First-principles data

crystal	space group	case	functional	calculated lowest direct bandgap [eV]	lab value
t-hafnium(IV) oxide	-	+3% uniaxial strain along [001], other dimensions held	GW (G0W0 from PBE)	6.427	unstrained HfO2 (phase not stated): smallest direct gap 5.9 eV
ilmenite-type zinc metagermanate	R$\bar{3}$	-	HSE06@PBE	4.474	-
Ba2PbO4	I4/mmm	on the lattice of Ba2HfO4	GGA-PBE	2.011	-
Mg4AlNbO8	I-4	-	HSE06@PBE	5.164	-
PbHgSe2	-	sheet	HSE03	0.896	-
trigonal Mg$_{2}$ZnSTe$_{2}$	P3m1	-	r2SCAN meta-GGA	1.015	-
tausonite (strontium titanium trioxide)	-	+1% biaxial strain in the (001) plane	GW (G0W0 from PBE)	3.608	unstrained SrTiO3 (Pm-3m): smallest direct gap 3.85 eV (spectroscopic ellipsometry at room temperature)
wurtzite indium monoarsenide	-	-	HSE06 hybrid DFT	0.474	InAs (wurtzite, P63mc): band gap 0.48 eV (nanostructure, 10 K, polarized photocurrent spectroscopy)
monoclinic Mo$_{4}$S$_{7}$Se	Pm	+1.5% uniaxial strain along [010]	HSE06@PBE	1.832	-
TaNO	C2/m	-1.5% uniaxial strain along [010]	HSE06@PBE	3.738	unstrained TaNO (C2/m): smallest direct gap 2.59 eV (powder, optical)
trigonal MgZn$_{2}$O$_{3}$	P$\bar{3}$m1	+4.5% biaxial strain in the (0001) plane, other dimensions held	GW (G0W0 from PBE)	2.771	MgZn2O3 (alloy, P63mc): band gap 3.99 eV (film, optical transmission)
GaSc3N4	P-43m	-	PBE0	4.063	-